Computed values

Calculations on the intermetallic LaAuAl3 (100) surface [I4mm] (film thickness 8.8 Å) with PBEsol yield a mean density of states in a window of roughly ±0.2 eV centred on E_F of 0.650 states/eV per atom. With PBE, we obtain for V_Pb× in rock-salt PbS (32-atom supercell) a calculated widest band gap in the vicinity of the Fermi level of 0.466 eV and a calculated occupied-unoccupied gap of 0.000 eV. Measurements on undoped PbS (Fm-3m) find a band gap of 0.41 eV (powder, diffuse reflectance). Calculations on the scandium aluminum oxide ScAlO3 [R3c] with r2SCAN+D3(BJ) yield a harmonic average of the effective mass of holes over crystal directions of 1.107 m_e. Calculations on the (11-20) surface of lithium niobium bismuth oxide Li2NbBiO6 [R-3] (film thickness 7.8 Å) with HSE03 yield a calculated VBM–CBM gap of 2.20 eV. With PBEsol, we obtain for the BiSb3Te6 (010) surface [Cm] (film thickness 6.4 Å) a mean distance to the closest neighbouring atom of 2.847 Å, a vertical distance between the film's topmost and bottommost nuclei of 4.471 Å and a shortest interatomic distance of 2.772 Å. With LDA, we obtain for a (11-20) thin film of cadmium mercury sulfide CdHgS2 (approximately 8 Å thick, {110} in cubic notation) an IP of 6.06 eV. With PBEsol, we obtain for the indium aluminum gallium oxide In2AlGaO6 [Cm] a mean nearest-neighbour (NN) distance of aluminum for a coordination number of 4 of 1.928 Å. With PBE+D3(BJ), we obtain for a 2D slab of hafnium zirconium selenide HfZrSe4 [P2_1/m] (number of layers: 1) an E_vac − E_CBM of 5.08 eV. With PBE, we obtain for Sb substituting for Si (4-fold site) in Si3Se2O4 [C2] (1 in 9) (remark: doubtful) a total magnetization of the cell of 0.333 Bohr magnetons and a maximum atom-resolved spin moment of 0.066 Bohr magnetons. With PBEsol, we obtain for In2PSb [P3m1] a bulk modulus B of 51 GPa. Calculations on the yttrium tantalum oxide YTaO4 [I-4m2] with PBE yield a calculated E_g^dir of 3.038 eV. Experimentally, YTaO4 (C2/c) has a band gap of 5.0 eV (transmittance). Calculations on Bi4Se3SCl4 [Pm] with PBE+D3(BJ) yield a cell volume per atom of 27.1 Å³/atom. With HSE06@PBE, we obtain for a 2D slab of Ga8Se5Te2S an E_vac − E_CBM of 3.52 eV. With PBEsol, we obtain for Nb substituting for W (site 2 of 3) in W3MoO12 [P4] (1 in 6) a unit-cell edge length a of 5.341 Å, a unit cell dimension c of 7.889 Å and an average of the 5 shortest interatomic distances from the doping site of 1.922 Å. With r2SCAN, we obtain for ScInN2 [R-3m] an E_f of -1.05 eV per atom. Calculations on V_Cu× in intermetallic PtCuAl3 [P3m1] (vs. pure elements, 30 atoms/cell) with MACE-MPA-0 (machine-learned potential) yield an E_f of 0.80 eV. Calculations on TaV [Cmmm] with PBE yield a mean density of states in a window of roughly ±0.2 eV centred on E_F of 1.721 states/eV per atom and a mean Fermi velocity ⟨v_F⟩ of 3.932 10⁵ m/s. With PBE, we obtain for Ge_P× in chalcopyrite-type ZnGeP2 (32-atom supercell) (remark: doubtful) a total magnetization of the cell of 0.186 Bohr magnetons and a maximum atom-resolved spin moment of 0.023 Bohr magnetons. Calculations on V_B× (site 2 of 2) in InGaB2N4 [I-4] (32-atom supercell) with PBEsol (remark: doubtful) yield a calculated widest band gap in the vicinity of the Fermi level of 1.488 eV and a calculated occupied-unoccupied gap of 0.331 eV. With PBE, we obtain for the (010) surface of ZnTiO3 [Pna21] (10.2 Å film) an IP of 6.71 eV. With PBEsol, we obtain for Bi substituting for Hf in Mg2GeHfO6 [R3] (1 in 4) a calculated widest band gap in the vicinity of the Fermi level of 2.213 eV and a calculated occupied-unoccupied gap of 0.106 eV. With PBEsol, we obtain for a 2D slab of tin hydride Sn3H (H → Br in the outermost H layer) an E_vac − E_F of 5.48 eV. Calculations on the intermetallic YMnAl (100) surface [P4/nmm] (film thickness 4.2 Å) with r2SCAN (remark: doubtful: it includes the strain energy of another functional's geometry) yield a surface energy σ of 1.84 J/m². With PBEsol, we obtain for the (11-20) surface of WSiC2 [R3m] (6.2 Å film) a surface energy σ of 2.21 J/m². With PBEsol, we obtain for Cl_O (site 2 of 4) in Ca2GeO4 [P2_1/c] (1 in every 16 substituted) a total magnetization of the cell of 1 Bohr magnetons and a maximum atom-resolved spin moment of 0.131 Bohr magnetons. Calculations on a sheet of GaNbS2Se2 [Pm] (2 layers) with r2SCAN+rVV10 (remark: doubtful: the smearing may have much effect on the result) yield an IP of 5.50 eV. Calculations on V_S× (next to 3 Mo) in WMoS2Te2 [P3m1] (vs. pure elements, 24 atoms/cell) with LDA (remark: doubtful: it includes the strain energy of another functional's geometry) yield an E_f of 3.81 eV. With PBEsol, we obtain for Ga4P3N [Cm] (remark: doubtful: it relaxed to a cell whose proportions differ from the given one's by over 8%) a cell volume per atom of 17.8 Å³/atom. Calculations on the CuInPI (11-20) surface [R3m] (film thickness 18.6 Å) with PBEsol (remark: doubtful: it includes the strain energy of another functional's geometry) yield a surface energy σ of 0.50 J/m². With PBE, we obtain for Au [Fm-3m] a unit-cell edge length a of 4.160 Å, a density of 18.18 g/cc, a mean distance to the closest neighbouring atom of 2.941 Å and a mean nearest-neighbour (NN) distance of gold for a coordination number of 12 of 2.941 Å. Experimentally, it has a = 4.078 Å (fcc, 298 K) and a density of 19.32 g/cm³ (ccp, 293 K). With HSE06@PBE, we obtain for a 2D slab of Al3Se2S a calculated VBM–CBM gap of 2.72 eV. Calculations on the potassium niobium oxide KNbO3 [R-3] with PBEsol (remark: doubtful: it includes the strain energy of another functional's geometry) yield an E_f of -2.57 eV per atom. In the lab, KNbO3 (orthorhombic perovskite, Amm2) shows a formation enthalpy of -1336 kJ/mol (powder, 298 K, oxide melt solution calorimetry with thermochemical cycle).